Simulation summary

formula & space group & case & functional & remark & result & measured \\
\hline
PtS$_2$Se$_2$Sn & - & 2D slab, +2% uniaxial strain in its plane, at right angles to a shortest lattice vector & DFT (PBEsol) & doubtful & ionisation energy 5.4 eV & - \\
AsNb$_2$P & Imm2 & +1.6% biaxial strain in the (001) plane, other dimensions held & vdW-DF-C09 & - & E$_{strained}$ − E$_{unstrained}$ 11.79 meV per atom; direction-averaged in-plane stress σ$_{ip}$ (positive for tension) 6.799 GPa & - \\
Zr2CS2 & I4/mmm & - & PET-MAD-S 1.6 (machine-learned potential) & doubtful: it includes the strain energy of another functional's geometry & formation energy -1.0 eV per atom & - \\
HfO$_7$SiY$_2$ & Cm & - & DFT (PBEsol) & - & electron effective mass 0.48 m_0 & - \\
Al$_2$NbNi & I-4m2 & - & DFT (PBEsol) & - & volume per atom 14 Å³/atom & - \\
MgO (magnesium monoxide) & R-3m & - & DFT (r2SCAN) & doubtful: it includes the strain energy of another functional's geometry & formation energy -3.0 eV per atom & MgO (NaCl type, Fm-3m): formation enthalpy -601.7 kJ/mol (298 K) \\
BInN$_2$ & Pmma & - & rev-vdW-DF2 & - & electron effective mass 0.20 m_0 & - \\
BaCd$_3$S$_4$ & Pm-3m & - & DFT (PBEsol) & doubtful: it includes the strain energy of another functional's geometry & formation energy -0.7 eV per atom & - \\
alpha-cristobalite germanium oxide & P4$_1$2$_1$2 & +0.5% uniaxial strain along [110] & DFT (PBEsol) & - & lowest zone-centre optic mode frequency (negative when imaginary) 69.07 cm⁻¹; ε$_∞$ (isotropic average) 2.955; directionally averaged long-wavelength refractive index 1.719 & unstrained GeO2 (P42/mnm): electronic permittivity 4.1 (in the basal plane); unstrained GeO2 (amorphous): refractive index 1.606 (fused) \\
Bi4Nb2Te5Se & P3m1 & on the lattice of Bi4Sb2Te5Se & PBE+D3(BJ) & - & theoretical band-gap energy 0.0 eV & - \\
HfPt$_2$Se$_6$ & P-3m1 & +0.5% uniaxial strain along [1-100] & PBE+D3(BJ) & - & volume per atom 22 Å³/atom & - \\
PbSiO3 & R32 & - & MACE-MPA-0 (machine-learned potential) & - & volume per atom 12 Å³/atom & PbSiO3 (P2/c): volume 14.79 Å³/atom (diffraction) \\
AsB$_2$N & C2/m & - & rVV10 & - & N(E) within ~0.2 eV of E$_F$ 0.149 states/eV per atom & - \\
CdHgS2 & P3m1 & +2.4% biaxial strain in the (10-10) plane & DFT-LDA & - & lowest zone-centre optic mode frequency (negative when imaginary) 34.10 cm⁻¹ & - \\
wurtzite magnesium telluride & P6$_3$mc & - & hybrid DFT (HSE06) & - & theoretical band-gap energy 3.1 eV & band gap 3.49 eV (β, wurtzite, direct) \\
InGa4Sb5 & Cm & - & SevenNet-l3i5 (machine-learned potential) & - & θ$_D$ from elastic constants 183.2 K & - \\